Compound & Space group & measured & Theory & Result \\
\hline
CsCl-type LaBi & - & - & PBE & density ρ 8.69 g/cm3; decomposition energy (negative if stable) 232 meV per atom; atomisation energy per atom 4.22 eV atom⁻¹; total density of states (TDOS) at E_F 0.87 per eV per atom \\
wurtzite-derived Mg2PN3 & - & volume 10.87 Å³/atom (diffraction) & r²SCAN & average volume per atom 10.8 Å³ per atom \\
Li2GaBO4 & Pmn21 & - & r²SCAN & ΔE_f -2.36 eV atom⁻¹ \\
AgNiF3 (silver nickel fluoride) & Cmcm & - & r2SCAN+U & largest atomic magnetic moment 1.74 μB; μ_0M_s 0.00 T; energy gain of the FM state over the most stable alternative spin configuration -13.7 meV per magnetic atom \\
RbBaLaWO6 & R3 & - & r²SCAN & net magnetization 0.00 μB per atom \\
RbCuPdSe5 (rubidium copper palladium selenide) & P21/m & - & r2SCAN+rVV10 & density ρ 5.39 g/cm3; decomposition energy (negative if stable) -15 meV per atom; atomisation energy per atom 3.36 eV atom⁻¹ \\
NaYF4 (sodium yttrium fluoride) & P3 & - & r2SCAN0 & computed band gap 11.29 eV \\
CsPbSb (cesium lead antimonide) & Imm2 & - & r2SCAN+rVV10 & net magnetization 0.00 μB per atom \\
RaLuCuSe3 (radium lutetium copper selenide) & P21/m & - & r²SCAN & first-stage gravimetric selenium release capacity 5.6 % \\
Ruddlesden-Popper Ba2PbO4 & I4/mmm & density 7.34 g/cm³ (tetragonal) & r2SCANh & computed E_g^dir 3.10 eV; density ρ 7.37 g/cm3; decomposition energy (negative if stable) -25 meV per atom \\
CuMn2O3 (copper manganese oxide) & Immm & - & r²SCAN & net magnetization 0.00 μB per atom \\
layered perovskite Ba2Gd2Co4O11 & Pmmm & - & r²SCAN & ΔE_f -2.26 eV atom⁻¹ \\
InRhO4H2 & R-3m & - & r²SCAN & ΔE_f -1.23 eV atom⁻¹ \\
Mo3C2 & P63/mmc & - & r²SCAN & density ρ 8.98 g/cm3; atomisation energy per atom 6.38 eV atom⁻¹; total density of states (TDOS) at E_F 0.695 per eV per atom \\
ReGaSi & P4/nmm & - & PBE & net magnetization 0.00 μB per atom \\
CsKHfF6 (cesium potassium hafnium fluoride) & P3m1 & - & HSE06 & net magnetization 0.00 μB per atom \\